Calculations on tetragonal VPt [P4/mmm] (-2% uniaxial strain parallel to [001]) with PBEsol+D3(BJ)-ATM yield an atomic volume of 13.3 Å³/atom. As measured, unstrained VPt (P4/mmm) has a volume of 14.08 Å³/atom (diffraction). Calculations on Pb2Sb2O4IBr [Pm] with HSE yield a crystallographic density Dx of 6.327 g/cc, an average nearest-neighbor distance of 2.291 Å, a unit-cell parameter a of 7.403 Å, a unit-cell edge length b of 4.161 Å, a lattice constant c of 8.121 Å and an interaxial angle β in the conventional cell of 103.0 deg. Calculations on CaF2-type cobalt disilicide (shear strain of +6.75% between the [110] and [001] directions) with GW (G0W0@PBEsol) yield a computed energy gap of 0.00 eV. With GAM, we obtain for α-lead dioxide an atomic volume of 14.7 Å³/atom. When it is measured, the volume is 13.49 Å³/atom (diffraction). Calculations on tetragonal AlTlSb2 [I-42d] (in the unit cell of AlTlBi2) with r²SCAN yield an average nearest-neighbor distance of 2.819 Å and a Sb-site bond length averaged over the 4 nearest neighbours of 2.875 Å. With SevenNet-l3i5 (machine-learned potential), we obtain for trigonal BaIrSiO6 [P312] a lowest optical-branch frequency at the BZ center (negative for an imaginary mode) of 84.99 1/cm. Calculations on orthorhombic GaSeS [Pmna] with PET-OMat-S (machine-learned potential) yield an atomic volume of 25.2 Å³/atom. With PET-OMAD-S (machine-learned potential), we obtain for cubic Y2CuAu [Fm-3m] a bulk modulus B of 83 GPa. Calculations on rhombohedral MgPb3Se3Te [R3m] (in the unit cell of CdPb3Se3Te) with r²SCAN yield a lowest optical-branch frequency at the BZ center (negative for an imaginary mode) of 35.00 1/cm. Calculations on cuprostibite (dicopper antimonide) with r²SCAN+SOC yield a N(E) within ~0.2 eV of EF of 0.273 states/eV per atom. Calculations on tetragonal NiAg2 [I4/mmm] with EAM (force field) (remark: without LO-TO splitting) yield a top zone-centre optical mode of 198 1/cm. With BEEF-vdW, we obtain for cubic Sr2AlFeO6 [Fm-3m] (remark: not the ground state) a N(E) within ~0.4 eV of EF of 0.290 states/eV per atom, a spin polarization around the Fermi energy of -54.72 %, a maximum phonon frequency at Γ (simulation cell) of 707.9 1/cm and a largest single-site spin moment (m_max) of 2.267 μ_B. With r²SCAN, we obtain for rhombohedral aluminum carbide ((10-10)-plane biaxial strain: +1%) a lowest optical-branch frequency at the BZ center (negative for an imaginary mode) of 177.0 1/cm, an average lattice thermal conductivity at room temperature of 25.62 W/m-K, a lattice thermal conductivity perpendicular to the c axis at room temperature of 26.38 W/m-K, a lattice thermal conductivity in the c direction at room temperature of 24.09 W/m-K and a mean κ_lat of the monoisotopic crystal at room temperature of 25.66 W/m-K. Calculations on rhombohedral InB3As4 [R3m] (10 GPa) with HSE yield an atomic volume of 15.2 Å³/atom. With r²SCAN, we obtain for In2Ga4SbP5 [Cm] a computed energy gap of 0.17 eV. With GGA-PBEsol, we obtain for PbMgSeTe [R3m] a crystallographic density Dx of 6.755 g/cc, an average nearest-neighbor distance of 2.909 Å, a unit-cell parameter a of 4.215 Å, a lattice constant c of 21.00 Å and a Mg-site bond length averaged over the 6 nearest neighbours of 2.882 Å. With TASK, we obtain for CaHgI2 [R-3m] an effective mass of electrons of 1.03 mₑ. With evGW@r²SCAN, we obtain for Mg2Hg2Se3Te [P3m1] (-1% biaxial strain in the (0001) plane) a computed energy gap of 0.88 eV. Calculations on tetragonal Ti3Ni2Ga [P4/mmm] with WC yield a N(E) within ~0.4 eV of EF of 1.070 states/eV per atom. Calculations on hcp silver [P63/mmc] ((11-20)-plane biaxial strain: +1%) with TPSS yield a N(E) within ~0.2 eV of EF of 0.281 states/eV per atom and a mean carrier speed at the Fermi energy of 13.59 10⁵ m/s. With r²SCAN, we obtain for cubic Ag3SbO4 [P-43n] (+2% [110] uniaxial strain, lateral dimensions fixed) (remark: without LO-TO splitting) a top zone-centre optical mode of 680 1/cm. Calculations on orthorhombic GeSSe [I212121] with r²SCAN (remark: without LO-TO splitting) yield a top zone-centre optical mode of 382 1/cm. With HSE, we obtain for orthorhombic CsCuCdS2 [Cmme] (in the unit cell of CsCuCdSe2) a computed energy gap of 2.85 eV. Calculations on MgTiIrAl [F-43m] with r²SCAN yield a unit-cell parameter a of 6.214 Å, a crystallographic density Dx of 8.066 g/cc and an average nearest-neighbor distance of 2.691 Å. With evGW0@r²SCAN, we obtain for monoclinic Sc2InGa3N6 [Pm] a computed energy gap of 1.35 eV. Calculations on rock-salt titanium nitride [Fm-3m] with GGA-PBEsol yield an atomic volume of 9.3 Å³/atom. When TiN (Fm-3m) is measured, the volume is 9.49 Å³/atom (diffraction). With HSE, we obtain for monoclinic Ga3AlBi3As [Pm] (remark: without LO-TO splitting) a top zone-centre optical mode of 319 1/cm. Calculations on orthorhombic TaTiSi2 [Amm2] with rev-vdW-DF2 yield a N(E) within ~0.2 eV of EF of 0.586 states/eV per atom and a mean carrier speed at the Fermi energy of 3.934 10⁵ m/s. With GGA-PBEsol, we obtain for monoclinic Fe2NiPd [C2/m] a N(E) within ~0.4 eV of EF of 0.744 states/eV per atom, a spin polarization around the Fermi energy of -45.93 % and a largest single-site spin moment (m_max) of 2.754 μ_B. With PET-OMat-S (machine-learned potential), we obtain for rhombohedral ordered Sc0.75Al0.25N [R-3m] ((0001)-plane biaxial strain: -1%) an atomic volume of 10.6 Å³/atom. With LDA, we obtain for Mg5S3SeTe [Imm2] (at 1 GPa) an atomic volume of 24.5 Å³/atom. With r²SCAN, we obtain for monoclinic rubidium hydrosulfide [P21/m] (under biaxial strain of +1.5% in the (010) plane, other dimensions fixed) an average nearest-neighbor distance of 1.929 Å, a shortest bond length from S to its first coordination sphere of 1.345 Å and a maximum first-shell S–neighbour separation r_max of 1.345 Å.